ScAlRh₂ [Fm3̄m, cubic], on the lattice of ScZrRh2 by GGA-PBEsol (remark: without LO-TO splitting) => top zone-centre optical mode 232 cm-1
LiZnH3 [R-3c] by vdW-DF2 => reciprocal of the direction-averaged inverse hole effective mass 2.051 m_e, isotropic shear modulus μ (Hill approximation) 14.02 GPa, Young's modulus E in the Hill approximation 34.97 GPa, maximum zone-centre phonon frequency ω_max of the modelled cell 1633 cm-1, VRH Poisson's ratio 0.247, longitudinal sound velocity v_l (polycrystalline) 4.213 km/s
BaZnGe₃ [I4mm, tetragonal] by HSE => formation energy -0.32 eV atom⁻¹
MgZn₄O₅ [I4/mmm, tetragonal] by rMS-RPBEl => computed band gap 1.39 eV; vs measured: Zn0.8Mg0.2O (alloy, wurtzite, P63mc): optical gap = 3.75 eV (film, 300 K, nominal composition, Mg fraction 0.1725 by EDX, Tauc plot of absorption)
VCo₃Al₂ [P4/mmm, tetragonal] by GGA-PBEsol => elastic stiffness coefficient c13 167.2 GPa, elastic stiffness coefficient c33 288.3 GPa, elastic stiffness coefficient c44 133.4 GPa, maximum atom-resolved spin moment 0.703 μB, VRH Poisson's ratio 0.302, longitudinal sound velocity v_l (polycrystalline) 6.823 km/s
Cs₂SnCd₂Te₄ [C2/m, monoclinic] by DSH => computed band gap 1.84 eV
Ta₃W₅ [Im3̄m, cubic] by GGA-PBEsol => VRH Poisson's ratio 0.326, longitudinal sound velocity v_l (polycrystalline) 4.779 km/s, transverse elastic wave velocity in the polycrystal 2.428 km/s, Debye temperature from elastic constants 319.8 K
NaIrTe₂ [P3̄m1, trigonal] by GGA-PBEsol => reciprocal of the direction-averaged inverse hole effective mass 0.481 m_e, isotropic shear modulus μ (Hill approximation) 27.41 GPa, Young's modulus E in the Hill approximation 69.53 GPa, elastic stiffness coefficient c11 125.1 GPa, elastic stiffness coefficient c12 40.89 GPa
Mg3Hg3S4Te2 [P3m1] by GGA-PBEsol => lowest q = 0 optical phonon frequency ν_opt (minus sign if imaginary) 15.83 cm-1
Cd₅SSeTe₃ [R3m, rhombohedral] by PET-OMAD-S (machine-learned potential) (remark: without LO-TO splitting) => top zone-centre optical mode 267 cm-1
Ti5WC3 [P3m1] by MACE-MPA-0 (machine-learned potential) => lowest q = 0 optical phonon frequency ν_opt (minus sign if imaginary) 26.14 cm-1
KAgGa2S4 [I-42m] by r²SCAN => crystal density 3.615 g/cm3, average nearest-neighbor distance ⟨d_NN⟩ 2.424 Å, a 5.310 Å, unit cell dimension c 13.51 Å, average distance from the K site to its 4 nearest neighbors 2.892 Å
SrSeF₆ [C2/m, monoclinic] by GGA-PBEsol => mean clamped-ion dielectric constant 2.250, polarization-averaged long-wavelength refractive index 1.500
TaRu₄Al₃ [P4/mmm, tetragonal] by HISS => average DOS within approximately ±0.2 eV of the Fermi level 0.239 states/eV per atom
NiTe [R-3m], +2% uniaxial strain along [1-100], other dimensions held by rVV10 (remark: without LO-TO splitting) => top zone-centre optical mode 227 cm-1
CaScCu₂Ge₂ [P3̄m1, trigonal] by r²SCAN => formation energy -0.62 eV atom⁻¹
Cu₂AlBSe₄ [I4̄, tetragonal], +1.5% uniaxial strain along [001] by r2SCAN+rVV10 => computed band gap 1.78 eV
Ni₂AgSb [Fm3̄m, cubic], on the lattice of Ni2CuSb by BEEF-vdW => net magnetization 0.00 μB per atom
Ta₃Li₂ [I4/mmm, tetragonal], on the lattice of Ta3Cu2 by PET-OMat-S (machine-learned potential) => lowest q = 0 optical phonon frequency ν_opt (minus sign if imaginary) 79.37 cm-1
NiAs-type MgTe [P63/mmc], +3% shear strain between [1-100] and [11-20] by HSE => computed smallest direct gap 2.703 eV; vs measured: unstrained MgTe (F-43m): band gap = 3.5 eV (quoted in the Experimental column of Table 1)
BSF [R3m, rhombohedral] by r2SCAN+rVV10 => average volume per atom 13.5 Å³/atom
NbWMo₄ [Cmm2, orthorhombic] by r²SCAN (remark: without LO-TO splitting) => top zone-centre optical mode 258 cm-1
ScGaAlN3 [Imm2], -1% biaxial strain in the (001) plane by r²SCAN => longest N–X distance (X = first-shell neighbor) 2.197 Å, relative change in the (001) interplanar spacing 0.446 %
Hf₃TiRh₂ [P4mm, tetragonal], -2.25% biaxial strain in the (001) plane by PET-OMAD-S (machine-learned potential) => total energy per atom referenced to zero strain 9.259 meV atom⁻¹, average in-plane stress (tensile positive) -3.481 GPa
CsScCdF₆ [P312, trigonal] by PET-MAD-S 1.6 (machine-learned potential) => average volume per atom 20.3 Å³/atom
HfTaZrSi₆ [P2, monoclinic], on the lattice of HfTaVSi6 by HSE => computed band gap 0.00 eV
Sc₂NbB₆ [P6/mmm, hexagonal] by r²SCAN => ab-plane electron-phonon resistivity at 300 K 8.348 μΩ·cm, ρ_ph(300 K) along c 9.787 μΩ·cm, electron-phonon coupling parameter 0.247, 300 K electron mean free path 18.39 nm
Hf₂WIn [P4/mmm, tetragonal] by GGA-PBEsol => average volume per atom 19.5 Å³/atom
GaAl₅N₃As₃ [P3m1, trigonal] by LDA => average DOS within approximately ±0.4 eV of the Fermi level 0.087 states/eV per atom
KLi₂F₃ [Immm, orthorhombic], +1.6% biaxial strain in the (010) plane, other dimensions held by GGA-PBEsol => lowest q = 0 optical phonon frequency ν_opt (minus sign if imaginary) 116.0 cm-1
HfMoVN₃ [Imm2, orthorhombic] by HSE (remark: doubtful: a missing or small moment may come from starting with too little spin, or none) => formation energy -0.94 eV atom⁻¹
Ti₂CSi MAX phase by HSE => average volume per atom 12.7 Å³/atom